Within r2SCAN+rVV10, Li3LuI6 (space group C2/m) is found to have a volume per atom of 33 Å3/atom.

TbNiZn (space group P-62m) was studied in r2SCAN, where its volume per atom equals 18 Å3/atom.

Within r2SCAN, AlMo6S8 (space group P1) is found to have a volume per atom of 18 Å3/atom.

Within r2SCAN, ZnAl8As9 (space group I-4m2) is found to have a volume per atom of 23 Å3/atom.

Within r2SCAN, Cd2SCl2 (space group I-42d) is found to have a volume per atom of 24 Å3/atom.

Within r2SCAN+rVV10, Fe2PdS6 (space group P21/c) is found to have a volume per atom of 14 Å3/atom.

Within PBE, Mg2Zr3Zn4 (space group I4/mmm) is found to have a volume per atom of 19 Å3/atom.

Within r2SCAN+rVV10, Ba2Pt2BCl2 (space group I4/mmm) is found to have a volume per atom of 24 Å3/atom.

TiP2 (space group Cmc21) was studied in r2SCAN, where its volume per atom equals 16 Å3/atom.

In the lab, ZrIrSn (P-62m) shows a volume of 18.88 Å³/atom (diffraction). ZrIrSn (space group P-62c) was studied in r2SCAN, where its volume per atom equals 19 Å3/atom.

Ce2NiCu (space group Fm-3m) was studied in r2SCAN, where its volume per atom equals 21 Å3/atom.

AgBiSbTe4 (space group R3m) was studied in r2SCAN+D4, where its volume per atom equals 31 Å3/atom.

In the lab, CaTiO3 (I4/mcm) shows a volume of 11.76 Å³/atom (298 K, diffraction). tetragonal CaTiO3 (space group I4/mcm) was studied in rev-vdW-DF2, where its volume per atom equals 11 Å3/atom.

Within r2SCAN+rVV10, KZn3AlS5 (space group Pmn21) (no spin) is found to have a volume per atom of 21 Å3/atom.

Within PBEsol, BaHfN2 (space group P4/nmm) is found to have a volume per atom of 18 Å3/atom.

Within r2SCAN+D4, ThIrSb (space group F-43m) is found to have a volume per atom of 25 Å3/atom.

K3ZnAlO4 (space group I222) was studied in r2SCAN, where its volume per atom equals 18 Å3/atom.

Measurements on PdZn (P4/mmm) find a volume of 14.06 Å³/atom (diffraction). L10 PdZn was studied in r2SCAN, where its volume per atom equals 14 Å3/atom.

In the lab, Na2BaMg(PO4)2 (P-3) shows a volume of 12.17 Å³/atom (diffraction). glaserite-type Na2BaMg(PO4)2 (space group P-3m1) was studied in r2SCAN, where its volume per atom equals 12 Å3/atom.

Tl8Si3Te3Se7 (space group P1) was studied in r2SCAN+rVV10, where its volume per atom equals 31 Å3/atom.

LuOF (space group F-43m) was studied in r2SCAN, where its volume per atom equals 12 Å3/atom.

La2RuTl (space group P4/mmm) was studied in r2SCAN+rVV10, where its volume per atom equals 26 Å3/atom.

Tl2SrXeS2 (space group P3m1) was studied in rev-vdW-DF2, where its volume per atom equals 35 Å3/atom.

Lu2Ni2In (space group Cmmm) was studied in r2SCAN, where its volume per atom equals 19 Å3/atom.

Within r2SCAN, Er2NiSn6 (space group Cmmm) is found to have a volume per atom of 24 Å3/atom.

Within PBEsol, TiP (space group P63/mmc) is found to have a volume per atom of 15 Å3/atom.

In the lab, PdTl2 (I4/mcm) shows a volume of 21.58 Å³/atom (diffraction). PdTl2 (space group I4/mcm) was studied in PBE, where its volume per atom equals 23 Å3/atom.

BaRh (space group P63/mmc) was studied in r2SCAN, where its volume per atom equals 30 Å3/atom.

Within PBE, NaW4P5 (space group P63/mmc) is found to have a volume per atom of 16 Å3/atom.

CsLiZn2Sb2 (space group P-3m1) was studied in r2SCAN, where its volume per atom equals 28 Å3/atom.

Mg2In (space group Cmcm) was studied in r2SCAN, where its volume per atom equals 23 Å3/atom.

In experiments on TbCuS2 (P21/c), the volume is 18.56 Å³/atom (diffraction). Within r2SCAN, TbCuS2 (space group P21/c) is found to have a volume per atom of 19 Å3/atom.